According to GGA-PBEsol, epsilon-NbN (P63/mmc) (at 3 GPa) has a V/N of 10.5 Å^3/atom. Experiment gives NbN (Fm-3m) at ambient pressure a volume of 10.47 Å³/atom (diffraction).

At the r²SCAN level, ScTiN (P6̄m2) (at 10 GPa) shows a V/N of 13.1 Å^3/atom.

At the r²SCAN level, Ag₄Cu₂Sn₂SOTe₆ (Cm) shows a V/N of 27.0 Å^3/atom.

According to r2SCAN+D3(BJ), TaW₃Se₈ (Pmm2) (-0.8% biaxial strain in the (010) plane) has a V/N of 20.6 Å^3/atom.

According to HISS, Mn₂Pt₁₀AsP (I4/mmm) (spins alternating (101) planes) has a V/N of 15.3 Å^3/atom.

According to GGA-PBEsol, CoPtNiSi₃ (Pmm2) has a V/N of 13.4 Å^3/atom.

At the GGA-PBEsol level, MoFe2Ge (Ama2) shows a V/N of 12.7 Å^3/atom.

According to rev-vdW-DF2, SiSe2 (I-42d) has a V/N of 25.6 Å^3/atom. Measurements on SiSe2 (Ibam) find a volume of 28.28 Å³/atom (diffraction).

At the r²SCAN level, Sc₈Au₆CdIn (C2/m) shows a V/N of 20.1 Å^3/atom.

According to GGA-PBEsol, Ni₆SiGe (P4/mmm) (-2% uniaxial strain along [100]) has a V/N of 10.6 Å^3/atom.

At the r²SCAN level, LaY₃Si₄ (Pm) (Amm2 order with 39% unlike pairs) shows a V/N of 22.8 Å^3/atom.

At the MACE-MPA-0 (machine-learned potential) level, potassium oxopentachloromolybdate(V) (I4mm) shows a V/N of 26.6 Å^3/atom. Experiment gives K2MoOCl5 (Pnma) a volume of 25.21 Å³/atom (diffraction).

At the r²SCAN level, Ga₂AlB₂Sb₅ (R3m) shows a V/N of 24.6 Å^3/atom.

At the r²SCAN level, Na2InGaTe4 (Pmm2) shows a V/N of 36.1 Å^3/atom.

According to PET-OMat-S (machine-learned potential), Re₃Cr₂ (P4/mmm) has a V/N of 13.7 Å^3/atom.

According to PET-OMAD-S (machine-learned potential), MgCu2GeSe4 (I-4) has a V/N of 22.3 Å^3/atom.

According to r²SCAN, Ba2PdS (P4/mmm) has a V/N of 33.3 Å^3/atom.

According to r²SCAN, La₂PdHgSb₂O₂ (P4̄m2) has a V/N of 22.2 Å^3/atom.

At the GGA-PBEsol level, TiFeCoSi (P4₂/mmc) shows a V/N of 11.4 Å^3/atom.

At the r²SCAN level, ZrTiTa₂N₄ (Pmm2) (-2% biaxial strain in the (001) plane) shows a V/N of 10.4 Å^3/atom.

At the CHGNet 0.3.0 (machine-learned potential) level, Sr₂Co₂O₅ (P4/mmm) shows a V/N of 13.0 Å^3/atom. When Sr2Co2O5 (Ima2) is measured, the volume is 13.36 Å³/atom (diffraction).

According to vdW-DF-C09, strontium orthoplumbate (I4/mmm) has a V/N of 16.5 Å^3/atom. Experiment gives Sr2PbO4 (Pbam) a volume of 15.47 Å³/atom (diffraction).

At the r2SCAN+rVV10 level, Hf2SnS6 (P-3m1) shows a V/N of 22.5 Å^3/atom.

At the MACE-MPA-0 (machine-learned potential) level, Hg₃PbTe₄ (Pm3̄m) shows a V/N of 31.4 Å^3/atom.

According to vdW-DF-cx, MgZrPdHg (F4̄3m) has a V/N of 18.4 Å^3/atom.

According to HSE06+D3, HfS₂Br₂ (C2/m) (+4.5% biaxial strain in the (001) plane) has a V/N of 28.6 Å^3/atom.

At the DFT-LDA level, PbNbNO₂ (P4/mmm) (at 6 GPa) shows a V/N of 12.6 Å^3/atom.

At the PET-MAD-S 1.6 (machine-learned potential) level, Sr₅Ag (P4/mmm) (+2% biaxial strain in the (100) plane) shows a V/N of 48.0 Å^3/atom.

At the GGA-PBEsol level, Sc2TaCo (Imm2) (-1% biaxial strain in the (010) plane) shows a V/N of 17.3 Å^3/atom.

According to GGA-PBEsol, IrAgCoCu (P3m1) has a V/N of 13.4 Å^3/atom.

According to rMS-RPBEl, Na2NiH4 (I4/mmm) has a V/N of 10.2 Å^3/atom.

According to DFT-LDA, alpha-niobium dioxide has a V/N of 11.4 Å^3/atom. Measurements on it find a volume of 11.59 Å³/atom (diffraction).